DFT results

Within DFT-PBEsol, Fe2CoCu [Cmmm] is found to have a volume of 11 Å³/atom.
Within DFT-PBEsol, SnSi6Ge7 [C2] (+1% biaxial strain in the (100) plane) is found to have a volume of 22 Å³/atom.
Within DFT-PBEsol, Zr2CN [P-3m1] is found to have a volume of 12 Å³/atom.
In the lab, HfO2 (Pbca) shows a volume of 11.04 Å³/atom (diffraction). Within DFT-PBEsol, orthorhombic-I HfO2 is found to have a volume of 11 Å³/atom.
Measurements on PbZrO3 (Amm2) find a volume of 14.36 Å³/atom (diffraction). Within MACE-MPA-0 (machine-learned potential), PbZrO3 [Amm2] is found to have a volume of 15 Å³/atom.
As measured, BaF2 (Fm-3m) has a volume of 19.86 Å³/atom (diffraction). cubic BaF2 [Fm-3m] was studied in SevenNet-0 (machine-learned potential), where its volume equals 21 Å³/atom.
CaLaSn6 [P4/mmm] (-1% biaxial strain in the (110) plane) was studied in PET-OMAD-S (machine-learned potential), where its volume equals 26 Å³/atom.
Within DFT-PBEsol, Sn4SeTe3 [P4/mmm] is found to have a volume of 30 Å³/atom.
ordered Sn0.25Si0.25Ge0.5 [P3m1] (P3m1 order with 17% unlike pairs) was studied in DFT-PBEsol, where its volume equals 25 Å³/atom.
Within DFT (LDA), ordered Mg0.5Zn0.5O [P3m1] (+1% biaxial strain in the (0001) plane) is found to have a volume of 12 Å³/atom.
Within DFT-PBE, PtPd3Si4 [Pm] (+3.6% biaxial strain in the (010) plane) is found to have a volume of 15 Å³/atom.
Within DFT-PBEsol, Tl2SnPbI6 [P4/mmm] is found to have a volume of 46 Å³/atom.
In experiments on Bi2O2Se (I4/mmm) at ambient pressure, the volume is 18.49 Å³/atom (diffraction). Within DFT-PBE, Bi2O2Se [I4/mmm] (at 3 GPa) is found to have a volume of 18 Å³/atom.
ordered Bi2S1.5Te1.5 [R3m] was studied in MACE-MPA-0+D3(BJ) (machine-learned potential), where its volume equals 30 Å³/atom.
Experimentally, unstrained LuNi4Sn (F-43m) has a volume of 14.18 Å³/atom (diffraction). LuNi4Sn [F-43m] (-0.5% biaxial strain in the (001) plane) was studied in DFT-PBEsol, where its volume equals 14 Å³/atom.
Within DFT-PBEsol, ordered ZrTa0.5Nb0.5N2 [Pmm2] (-1% biaxial strain in the (001) plane) is found to have a volume of 11 Å³/atom.